Calculated properties

Formula & Space group & System & experiment & Theory & Remark & Result \\
\hline
rock-salt zinc telluride & Fm$\bar{3}$m, no. 225 & - & ZnTe (F-43m): volume = 28.22 Å³/atom (diffraction) & GGA-PBEsol & - & volume per atom 22.7 A^3/atom \\
Na$_2$CoRuO$_4$ & C2/m, no. 12 & (100)-plane biaxial strain: +2.4% & - & GGA-PBE & - & total magnetic moment per atom 0.60 μB/atom \\
MgZnO2 & P3m1 & - & - & r²SCAN & doubtful: it includes the strain energy of another functional's geometry & relative energy E$_{rel}$ (reference: Pc structure) 1.29 meV atom⁻¹ \\
SnSi4C5 & P3m1 & +1.6% biaxial strain in the (0001) plane & - & GGA-PBEsol & - & minimum optical phonon frequency ω$_{min}$ at the Γ point (imaginary modes negative) 102.5 cm^-1 \\
β-tin Si & I41/amd & +1.5% uniaxial strain along [110] & - & GGA-PBEsol & - & minimum optical phonon frequency ω$_{min}$ at the Γ point (imaginary modes negative) 122.3 cm^-1 \\
Al4PAs3 & R3m & - & - & DFT-LDA & - & effective mass of electrons 0.35 m0 \\
HfZrSi$_2$N$_4$O$_2$ & P1, no. 1 & lattice fixed to that of HfGeSi$_2$N$_4$O$_2$ & - & GGA-PBE & - & average nearest-neighbour interatomic distance 1.773 Å; average Zr-site bond length (4 nearest neighbors) 2.030 Å \\
AlP (aluminium phosphide) & Pa$\bar{3}$, no. 205 & lattice fixed to that of AlAs & unstrained AlP (phase not stated): band gap = 2.5 eV (rounded value) & r2SCAN+D3(BJ) & - & computed energy gap 1.34 eV \\
HfZr3N4 & R-3m & -2.25% uniaxial strain along [0001], other dimensions held & - & GGA-PBEsol & - & computed energy gap 0.00 eV \\
As4S3Te3 & C2/m & at 3 GPa & - & PBE+D3(BJ) & - & volume per atom 22.6 A^3/atom \\
TiSi$_4$C$_5$ & P3m1, no. 156 & - & - & GGA-PBEsol & - & ΔH$_f$ -0.19 eV/atom \\
RbKCl2 & P4/mmm & +1% uniaxial strain along [100] & - & GGA-PBE & - & E$_{strained}$ − E$_{unstrained}$ 0.193 meV atom⁻¹; tension-positive uniaxial stress 0.176 GPa \\